formula, space group, case, theory, remark, result, experimental value
B7PAs2Sb4, R3m, -, evGW@r2SCAN, -, computed smallest direct gap 1.734 eV, -
C10H3Br2Cl2IN2, P1, external pressure of 2 GPa, SevenNet-0+D3(BJ) (machine-learned potential), -, volume 14.3 Å³/atom, "C10H3Br2Cl2IN2 (P1) at ambient pressure: volume 16.71 Å³/atom (110 K, diffraction)"
MnRh5Co2, I4/mmm, -, DFT (PBEsol), -, bulk modulus 243 GPa, -
Sc2InSe, P6_3/mmc, -, DFT-LDA, -, computed band gap 0.00 eV, -
NbMo2Se4Te2, P3m1, -, DFT-LDA, -, density of states within about 0.2 eV of the Fermi level 0.398 states/eV per atom, -
ordered Rb3OCl0.5Br0.5, Cmmm, -, MACE-MPA-0 (machine-learned potential), -, volume 33.3 Å³/atom, -
Cr3Au, Cmmm, -, rev-vdW-DF2, not the ground state; doubtful, density of states within about 0.2 eV of the Fermi level 0.991 states/eV per atom; mean Fermi velocity 3.254 10⁵ m/s, -
Zr3Cr2C2N3, I4mm, -, revTPSS, -, net moment 0.53 μB/atom, -
V3Nb2Al, P4/mmm, -, AM05, -, density of states within about 0.2 eV of the Fermi level 0.956 states/eV per atom, -
Na2PtC6N6, P-31m, +1.5% biaxial strain in the (0001) plane, HSE06 hybrid DFT, -, lattice constant a 6.792 Å; lattice constant c 6.630 Å; density 2.490 g/cm³; mean distance to the nearest neighbour 1.400 Å; shortest distance from C to its first shell of neighbours 1.156 Å; longest distance from C to its first shell of neighbours 1.156 Å, -
Fe3Ni5, P4/mmm, -, mBEEF, -, density of states within about 0.2 eV of the Fermi level 0.605 states/eV per atom; spin polarisation near the Fermi level -55.63 %; largest spin moment on one atom 2.916 μB, -
MnRhNiGa, Pmmm, -, r2SCAN meta-GGA, -, net moment 1.19 μB/atom, -
AgCu2S2O10, C2/m, external pressure of 7.5 GPa, PET-OMAD-S (machine-learned potential), doubtful: a label or description may not fit the structure that was computed, volume 10.6 Å³/atom, -
LaWO4, Cmmm, -, DFT (PBEsol), -, elastic Debye temperature 357.0 K, -
Zr4Si2CN, P-3m1, -, HSE06 hybrid DFT, -, lowest optical phonon at the zone centre (negative if imaginary) 88.03 cm⁻¹, -
disodium hexafluoroiridate, P-31m, +0.5% biaxial strain parallel to (0001), r2SCAN+rVV10, -, computed band gap 0.46 eV, -
MgPd5Ga2, I4/mmm, on the lattice of MgPd5Cd2, HISS, -, density of states within about 0.2 eV of the Fermi level 0.296 states/eV per atom, -
Hf3Pt2FeAl3, P-62m, -, r2SCAN meta-GGA, -, volume 16.8 Å³/atom, -
YCu2BiO2Se2, Cm, -, HSE06 hybrid DFT, -, computed band gap 1.84 eV, -
BaAt2, P-3m1, -, rev-vdW-DF2, -, lowest optical phonon at the zone centre (negative if imaginary) 50.52 cm⁻¹, -
Cd4Bi3SbO14, C2/m, -, r2SCAN meta-GGA, -, energy of formation -1.17 eV/atom, -
Fe2Pd2Ni5, C2/m, -1.5% biaxial strain parallel to (010), DFT (PBEsol), -, longest distance from Fe to its first shell of neighbours 2.690 Å; strain normal to the (010) plane 1.940 %, -
anticotunnite lithium sulphide, -, -, r2SCAN meta-GGA, -, transverse speed of sound in a polycrystal 3.728 km/s; elastic Debye temperature 505.3 K, -
HfCo2NiSi5, P3m1, +1.6% uniaxial strain along [0001], DFT (PBEsol), -, "density of states within about 0.2 eV of the Fermi level 0.388 states/eV per atom; energy relative to the unstrained cell 1.619 meV/atom; uniaxial stress, positive in tension 2.727 GPa", -
TiRh3, Pm-3m, +3.6% biaxial strain parallel to (110), HSE12s, -, computed band gap 0.00 eV, "unstrained TiRh3 (Pm-3m): band gap 0 eV (a metal, no gap)"
alpha-quartz germanium oxide, P3_121, -0.75% uniaxial strain parallel to [1-100], HSE06 hybrid DFT, -, volume 14.0 Å³/atom, unstrained GeO2 (P3221): volume 13.53 Å³/atom (diffraction)
CoPt3, P4/nmm, constrained to the CoMn3 lattice, r2SCAN+rVV10, doubtful, largest spin moment on one atom 1.533 μB, "unstrained CoPt3 (Pm-3m): ordered moment 1.64 μB (for Co, polarized neutron diffraction)"
UFe2Si2, I4/mmm, +1.5% biaxial strain parallel to (001), TM, -, density of states within about 0.2 eV of the Fermi level 0.758 states/eV per atom; spin polarisation near the Fermi level 35.15 %; largest spin moment on one atom 1.665 μB, -
Ti3Ni2Ga3, P-62m, constrained to the Ti3Ru2Ga3 lattice, DFT (PBEsol), -, density of states within about 0.2 eV of the Fermi level 0.913 states/eV per atom, -
O'3-sodium nickelate, C2/m, -1.5% biaxial strain parallel to (001), r2SCAN+rVV10, doubtful: the gap is so narrow that the bands may be crossed or inverted, computed band gap 0.10 eV, -
ordered Si0.5Ge0.5O2, I-4, +5.4% shear deformation between [100] and [001], DFT (PBEsol), -, computed band gap 4.67 eV, -
Fe5Ni2, C2/m, -, DFT (PBEsol), -, energy of formation 0.03 eV/atom, -